First-principles data

We ran revPBE+D3 on hcp Sc and found that its bulk modulus B is 58 GPa. Experiment gives it a bulk modulus of 54.6 GPa (298 K). When TeCl₄ [C2/c, No. 15] is calculated with rVV10, the E_f is -0.78 eV per atom. Measurements on TeCl4 (C2/c) find a formation enthalpy of -323 kJ/mol (298 K). When tetragonal scheelite VBiO₄ (with r2SCAN cell and atomic positions) is calculated with HISS, the computed Eg is 3.79 eV. We ran rev-vdW-DF2 on K4Nb6O17 [Pna21] and found that its average volume per atom is 15.6 Å³ per atom. When it is measured, the volume is 15.55 Å³/atom (diffraction). When Sc2Co [I4/mcm] is calculated with PBE+D3, the magnetic moment is 0.00 μB per atom. We ran PBEsol on cubic perovskite ZnKF₃ and found that its electronic part of the relative permittivity (εel) is 2.43. Experiment gives it an electronic permittivity of 2.34 (cubic perovskite). We ran B3LYP on cementite (Fe3C) [Pnma] and found that its magnetic moment is 2.02 μB per atom. Measurements on it find a saturation moment per atom of 1.2 μB (cementite, 291 K, average per Fe atom at 18 C). When NaCl-type NaBr is calculated with r²SCAN0, the bulk modulus B is 22 GPa. Experiment gives it a bulk modulus of 20 GPa (NaCl type). When KF [Fm-3m, No. 225] (with r2SCAN cell and atomic positions) is calculated with HISS, the computed direct band gap is 9.41 eV. Experimentally, it has a band gap of 10.8 eV. We ran HSEsol on BiCuOSe [P4/nmm] and found that its bulk modulus B is 95 GPa. When it is measured, the bulk modulus is 83 GPa (powder, synchrotron XRD in diamond anvil cell). We ran r²SCAN+rVV10 on ferruccite (NaBF₄) and found that its a is 6.705 angstrom, its lattice parameter b is 6.014 angstrom and its c is 6.709 angstrom. In the lab, it shows a = 6.837, b = 6.262, c = 6.792 Å (diffraction, on the paper's own axes). We ran revTPSS on D022 Al₃Ti and found that its average volume per atom is 15.6 Å³ per atom. When corundum-type Ti₂O₃ [R-3c, No. 167] is calculated with PBE+D3, the computed Eg is 0.00 eV. In experiments on it, the band gap is 0.1 eV (α, approximate value). We ran PBE on orthorhombic LiBH₄ and found that its computed Eg is 6.97 eV. When beta-K₂SO₄ is calculated with AM05, the average volume per atom is 16.0 Å³ per atom. Experiment gives it a volume of 15.22 Å³/atom (100 K, diffraction). We ran BLYP on B2 TlCl (remark: negative for an imaginary frequency, so the structure is unstable in this method) and found that its TO phonon wavenumber at the Brillouin zone centre is -37.8 cm^-1. In experiments on TlCl (Pm-3m), the zone-centre TO phonon is 63 cm⁻¹ (infrared reflectivity oscillator fit). We ran r²SCAN+rVV10 on ZnO and found that its G_iso is 40.1 GPa, its isotropic modulus of elasticity E is 111 GPa, its isotropic Poisson's ratio is 0.380, its elastic tensor component C11 is 211 GPa, its elastic tensor component C12 is 134 GPa and its elastic tensor component C13 is 119 GPa. Experimentally, ZnO (P63mc) has a shear modulus of 45.6 GPa (polycrystal, 298 K, density 5700 kg/m3, read from graph), a Young's modulus of 123.5 GPa (ceramic, pore-free), a Poisson's ratio of 0.351 (ceramic, 298 K, 0.5% porosity), a C11 of 209 GPa (single crystal), a C12 of 121.1 GPa (zincite, single crystal, 298 K) and a C13 of 105 GPa (wurtzite). When TmAu2 [I4/mmm] is calculated with r²SCANh, the a is 3.662 angstrom and the c is 8.903 angstrom. Measurements on it find a = 3.648, c = 8.9 Å (MoSi2 type). We ran revTPSS on tetragonal V₅Si₃ and found that its spin moment at the V site is 0.00 μB. We ran MACE-MPA-0 (a learned potential that was trained on PBE), at its own relaxed structure and not DFT's on AuCl₃ [P2₁/c, No. 14] and found that its average volume per atom is 32.2 Å³ per atom. Experimentally, it has a volume of 26.81 Å³/atom (diffraction). We ran PBE0 on GdPd [Cmcm] and found that its a is 3.782 angstrom, its lattice parameter b is 10.637 angstrom and its c is 4.614 angstrom. As measured, it has a = 3.736, b = 10.55, c = 4.548 Å (diffraction, on the paper's own axes). When wulfenite (MoPbO₄) [I4₁/a, No. 88] (with r2SCAN cell and atomic positions) is calculated with CAM-B3LYP, the computed direct band gap is 6.78 eV. We ran HSE06 on TbN [Fm-3m, No. 225] and found that its a is 4.921 angstrom. Experimentally, it has a = 4.922 Å (powder). We ran PBE0 on AuEuSb [P6₃/mmc, No. 194] and found that its E_f is -0.99 eV per atom.